* AlPd₆Ta (space group #123): HSE06 calculated band gap 0.00 eV
* PtNiAl2 (space group Fm-3m): PBEsol elastic stiffness coefficient c44 102.9 GPa, VRH Poisson's ratio 0.380
* Nb₂NiO₆ (space group #136): HSE06 ΔEf -2.48 eV atom⁻¹
* NiO₄V (space group #74), (001)-plane biaxial strain: +2.4%, cell clamped out of plane: HSE06 calculated band gap 1.39 eV
* AlAsSe (space group #11): TM electron band mass 0.29 mₑ
* CoTa (space group #51): HSE06 DOS within ~0.4 eV of EF 0.639 states/eV per atom
* La6Mn2InGaS14 (space group P3), spins alternating (0001) planes: HSE06 mass density 4.651 g cm⁻³, average nearest-neighbor distance 2.553 Å
* Ca₆IrO (space group #162): SevenNet-l3i5 (machine-learned potential) elastic stiffness coefficient c44 10.64 GPa, VRH Poisson's ratio 0.360, longitudinal sound speed in the polycrystalline material 3.983 km s⁻¹, S-wave velocity of the polycrystalline material 1.863 km s⁻¹, Debye temperature from elastic wave velocities 194.8 K
* C₆H₈Cl₂N₂Pt (space group #13): HSE06 (remark: doubtful: it includes the strain energy of another functional's geometry) ΔEf -0.25 eV atom⁻¹
* MnPdSb₄ (space group #10), collinear uudd ordering: WC (remark: doubtful: it includes the strain energy of another functional's geometry) energy relative to the ferromagnetically initialized state 9.767 meV per Mn atom
* Si₃TaTi₂ (space group #65): PBEsol+DMFT largest persistent d-electron local moment in the paramagnet 0.126 μ_B, largest equal-time local magnetic moment of any d shell 1.600 μ_B, m*/m_band 1.105
* V4C3 (space group R-3m): PBEsol DOS within ~0.2 eV of EF 0.460 states/eV per atom, arithmetic mean of the Voigt and Reuss shear moduli 163.3 GPa, E_VRH 409.2 GPa, elastic stiffness coefficient c11 556.3 GPa, elastic stiffness coefficient c12 139.4 GPa, elastic stiffness coefficient c13 145.6 GPa
* B19 AuTi, uniaxial strain ε = -0.75% along [010]: TASK DOS within ~0.2 eV of EF 0.673 states/eV per atom, mean magnitude of the group velocity on the Fermi surface 4.425 10⁵ m/s, spin polarization near EF 1.87 %, largest atomic spin magnetic moment 1.181 μ_B [lab value: unstrained AuTi (orthorhombic Pmma): ordered moment = 0.15 μB (for Ti, neutron diffraction)]
* SiSn (space group #82), (001) biaxial strain, ε = +1.6%: BEEF-vdW strain-induced change in total energy 4.164 meV atom⁻¹, average in-plane stress (tensile positive) 1.472 GPa
* Cs2BaPb2Te4 (space group C2/m), +2.4% shear strain between [001] and [010]: evGW0@r2SCAN calculated band gap 1.61 eV
* Pt₂S₂SeTe (space group #11), at 0.5 GPa: r2SCAN+D3(BJ) V/N 20.7 Å³/atom